DFT results

Q: What does r2SCAN+rVV10 give for anatase TiO2 with 1 Sr for Ti and 1 O vacancy in 16 formula units (lowest arrangement found, stress-free, space group Pm, the ideal anatase cell's axes a ≤ b) (remark: not checked against measurements)?
A: The lattice parameter a is 3.757 Å, the unit-cell dimension b is 3.784 Å, the c-axis length is 10.022 Å, the V/Z is 35.63 Å³ and the largest deviation of α, β or γ from 90° is 0.3 deg.

Task: estimate the HSE06 result for wurtzite GaN with Ge on 6.25% of the cation sites and compensating vacancies on 2.08% of the cation sites (stress-free, one quasi-random Ga44Ge3N48 cell) (remark: not checked against measurements).
Answer: lattice parameter a 3.183 Å and unit-cell parameter c 5.174 Å

Task: estimate the r²SCAN result for layered hexagonal (held flat) Al0.83Sc0.17N with Ga on 16.7% of the cation sites (stress-free, one quasi-random Al32Sc8Ga8N48 cell).
Answer: lattice parameter a 3.368 Å and unit-cell parameter c 4.297 Å

Task: estimate the HSE06 result for wurtzite-structure BeO with 50% of its cation sites occupied by Mg (zero external stress, random alloy modelled by one Be₂₄Mg₂₄O₄₈ SQS) (remark: not checked against measurements).
Answer: lattice parameter a 3.043 Å and unit-cell parameter c 4.541 Å

Task: estimate the r2SCAN+rVV10 result for wurtzite-type AlN with magnesium substituted on 16.7% and tantalum on 8.33% of the cation sites ((0001) film, -3% biaxial strain, one Al₃₆Mg₈Ta₄N₄₈ SQS) (remark: not checked against measurements).
Answer: lattice parameter a 3.084 Å and unit-cell parameter c 5.133 Å

Q: What does r²SCAN give for Pca2_1 ZrO₂:(Ga,Sc) with 3.12% Ga and 3.12% Sc on the cation sublattice and 1.56% charge-compensating V_O on the O sublattice (zero external stress, random alloy modelled by one Zr₃₀GaScO₆₃ SQS) (remark: not checked against measurements)?
A: The lattice parameter a is 5.274 Å, the cell length b is 5.066 Å and the unit-cell parameter c is 5.098 Å.

Task: estimate the LDA result for BaTiO₃ with the perovskite structure ((110) film, +2% biaxial epitaxial strain, Cm phase, a_pc ≤ b_pc) (remark: not checked against measurements).
Answer: lattice parameter a 3.968 Å, unit-cell dimension b 3.969 Å, c-axis length 4.027 Å, V/Z 63.39 Å³, average M–X–M angle between connected octahedra 171.9 deg and largest deviation of α, β or γ from 90° 1.7 deg

Q: What does GGA-PBEsol give for the polar Pca2₁ phase of ZrO₂ with 12.5 cat.% Ga and compensating vacancies on 3.12% of O sites ((001) film, 0% biaxial strain, one Zr₂₈Ga₄O₆₂ SQS) (remark: not checked against measurements; the polar phase is strongly distorted)?
A: The lattice parameter a is 5.249 Å, the cell length b is 5.036 Å and the unit-cell parameter c is 5.069 Å.

Task: estimate the GGA-PBEsol result for Pca2_1 Hf₀.₅Zr₀.₅O₂:(La,Ge) with 6.25% La and 3.12% Ge on the cation sublattice and 1.56% charge-compensating V_O on the O sublattice (zero external stress, random alloy modelled by one Zr₁₅Hf₁₄La₂GeO₆₃ SQS) (remark: not checked against measurements).
Answer: lattice parameter a 5.274 Å, cell length b 5.080 Å and unit-cell parameter c 5.107 Å

Q: What does LDA give for polar orthorhombic (Pca21) HfO2 with Si on 6.25% of the cation sites, with the dopants filling adjacent cation planes in turn, normal to the polar phase's b axis (stress-free, Hf30Si2O64 cell) (remark: not checked against measurements)?
A: The lattice parameter a is 5.195 Å, the cell length b is 4.955 Å and the unit-cell parameter c is 4.982 Å.

Task: estimate the r2SCAN+rVV10 result for zinc-blende Al₀.₇₅Sc₀.₂₅N doped with 18.8% Zn on the cation sublattice and compensated by 6.25% vacancies on the N sublattice (zero external stress, random alloy modelled by one Al₂₇Sc₁₂Zn₉N₄₅ SQS) (remark: not checked against measurements).
Answer: lattice parameter a 4.536 Å

Q: What does GGA-PBEsol give for wurtzite-type AlN with lithium substituted on 12.5% and hafnium on 25% of the cation sites (zero external stress, random alloy modelled by one Al₃₀Hf₁₂Li₆N₄₈ SQS) (remark: not checked against measurements)?
A: The lattice parameter a is 3.306 Å and the unit-cell parameter c is 4.840 Å.

Q: What does LDA give for wurtzite-type GaN with lithium substituted on 8.33% and silicon on 16.7% of the cation sites (zero external stress, random alloy modelled by one Ga₃₆Si₈Li₄N₄₈ SQS) (remark: not checked against measurements)?
A: The lattice parameter a is 3.113 Å and the unit-cell parameter c is 5.073 Å.

Q: What does r2SCAN+rVV10 give for sphalerite-structure AlN:(Ca,Hf) with 8.33 at.% Ca and 8.33 at.% Hf relative to all cations (zero external stress, random alloy modelled by one Al₄₀Ca₄Hf₄N₄₈ SQS) (remark: not checked against measurements)?
A: The lattice parameter a is 4.480 Å.

Task: estimate the LDA result for Na/F co-doped SrTiO₃ perovskite (1 Na replacing Sr and 1 F replacing O per 4 f.u.) (minimum-energy configuration among those sampled, fully optimized, Cm symmetry, a ≤ b ≤ c in pseudocubic notation) (remark: not checked against measurements).
Answer: lattice parameter a 3.814 Å, unit-cell dimension b 3.860 Å, c-axis length 3.862 Å, V/Z 56.85 Å³, average M–X–M angle between connected octahedra 166.8 deg and largest deviation of α, β or γ from 90° 0.1 deg

Task: estimate the GGA-PBEsol result for wurtzite-type GaN with beryllium substituted on 4.17% and tin on 4.17% of the cation sites (zero external stress, random alloy modelled by one Ga₄₄Be₂Sn₂N₄₈ SQS) (remark: not checked against measurements).
Answer: lattice parameter a 3.181 Å and unit-cell parameter c 5.182 Å

Task: estimate the r²SCAN result for weberite-type Ag₂Te₂O₇ (axes a < c < b).
Answer: lattice parameter a 7.301 Å, unit cell dimension b 10.229 Å and c-axis length 7.576 Å
Experimentally, it has a = 7.266, b = 10.143, c = 7.602 Å (on the paper's own axes).

Q: What does LDA give for wurtzite-structure AlN with 8.33% of its cation sites occupied by Y ((0001) film, -3% biaxial strain, one Al₄₄Y₄N₄₈ SQS) (remark: not checked against measurements)?
A: The lattice parameter a is 3.055 Å and the unit-cell parameter c is 5.095 Å.

Task: estimate the GGA-PBEsol result for TiO₂ in the rutile structure ((100) film at -2% biaxial strain, space group Pnnm, the ideal rutile cell's axes) (remark: not checked against measurements).
Answer: lattice parameter a 4.705 Å, unit-cell dimension b 4.501 Å, c-axis length 2.880 Å and V/Z 30.50 Å³

Task: estimate the LDA result for wurtzite-type AlN with calcium substituted on 16.7% and tin on 16.7% of the cation sites (zero external stress, random alloy modelled by one Al₃₂Ca₈Sn₈N₄₈ SQS) (remark: not checked against measurements).
Answer: lattice parameter a 3.253 Å and unit-cell parameter c 5.182 Å

Q: What does r²SCAN give for ZB GaN containing hafnium dopants on 18.8% of cation sites and compensating cation vacancies at a site fraction of 6.25% (zero external stress, random alloy modelled by one Ga₃₆Hf₉N₄₈ SQS) (remark: not checked against measurements)?
A: The lattice parameter a is 4.575 Å.

Task: estimate the GGA-PBEsol result for wurtzite-type GaN with magnesium substituted on 8.33% and hafnium on 8.33% of the cation sites (zero external stress, random alloy modelled by one Ga₄₀Mg₄Hf₄N₄₈ SQS) (remark: not checked against measurements).
Answer: lattice parameter a 3.233 Å and unit-cell parameter c 5.200 Å

Q: What does LDA give for wurtzite-structure GaN with 8.33% of its cation sites occupied by Gd ((0001) film, 0% biaxial strain, one Ga₄₄Gd₄N₄₈ SQS) (remark: not checked against measurements)?
A: The lattice parameter a is 3.209 Å and the unit-cell parameter c is 5.181 Å.

Q: What does LDA give for the Ruddlesden-Popper phase Sr₃Ti₂O₇ with 2 Ba substituted for Sr in a cell of 2 formula units (lowest arrangement found, stress-free, space group I4/mmm, the ideal Ruddlesden-Popper cell's axes a ≤ b) (remark: not checked against measurements)?
A: The lattice parameter a is 3.889 Å, the unit-cell dimension b is 3.889 Å, the c-axis length is 20.200 Å, the V/Z is 152.74 Å³ and the average M–X–M angle between connected octahedra is 179.5 deg.

Task: estimate the GGA-PBEsol result for polar orthorhombic (Pca21) HfO2 with Ba on 3.12% of the cation sites and compensating vacancies on 1.56% of the O sites ((001) film at +1% biaxial strain, one quasi-random Hf31BaO63 cell) (remark: not checked against measurements).
Answer: lattice parameter a 5.301 Å, cell length b 5.071 Å and unit-cell parameter c 5.038 Å

Q: What does LDA give for wurtzite-structure AlN with 25% of its cation sites occupied by Cr (zero external stress, random alloy modelled by one Al₃₆Cr₁₂N₄₈ SQS) (remark: not checked against measurements)?
A: The lattice parameter a is 3.111 Å and the unit-cell parameter c is 4.944 Å.

Task: estimate the r²SCAN result for face-centered cubic Li.
Answer: lattice parameter a 4.381 Å
In the lab, it shows a = 4.388 Å (γ, fcc, cold worked, below -201 C).

Q: What does GGA-PBEsol give for the polar Pca2₁ phase of ZrO₂ with 12.5 cat.% Y and compensating vacancies on 3.12% of O sites ((111) film, 0% biaxial strain, one Zr₂₈Y₄O₆₂ SQS) (remark: not checked against measurements; a more distorted form of the stress-free polar phase is lower)?
A: The lattice parameter a is 5.265 Å, the cell length b is 5.095 Å and the unit-cell parameter c is 5.147 Å.

Q: What does r2SCAN+rVV10 give for polar orthorhombic (Pca21) ZrO2 with Ba on 6.25% of the cation sites and compensating vacancies on 3.12% of the O sites ((111) film at 0% biaxial strain, one quasi-random Zr30Ba2O62 cell) (remark: not checked against measurements)?
A: The lattice parameter a is 5.317 Å, the cell length b is 5.053 Å and the unit-cell parameter c is 5.141 Å.

Task: estimate the r2SCAN+rVV10 result for Y,Ta-codoped polar orthorhombic ZrO₂ (Pca2₁) with 6.25% Y and 6.25% Ta on the cation sites ((001) film, +2% biaxial strain, one Zr₂₈Y₂Ta₂O₆₄ SQS) (remark: not checked against measurements).
Answer: lattice parameter a 5.379 Å, cell length b 5.170 Å and unit-cell parameter c 5.034 Å

Q: What does r2SCAN+rVV10 give for rocksalt-structured GaN with 4.17% of its cation sites taken by Zn and 2.08% by Nb (zero external stress, random alloy modelled by one Ga₄₅Zn₂NbN₄₈ SQS) (remark: not checked against measurements)?
A: The lattice parameter a is 4.222 Å.

Task: estimate the LDA result for TiO₂ in the rutile structure with Ge occupying 1 of the Ti sites in 8 formula units (P1 structure, (101) film constrained to the MoO₂ lattice, directions refer to the ideal rutile unit cell) (remark: not checked against measurements).
Answer: lattice parameter a 4.587 Å, unit-cell dimension b 4.814 Å, c-axis length 2.884 Å, V/Z 31.80 Å³ and largest deviation of α, β or γ from 90° 3.1 deg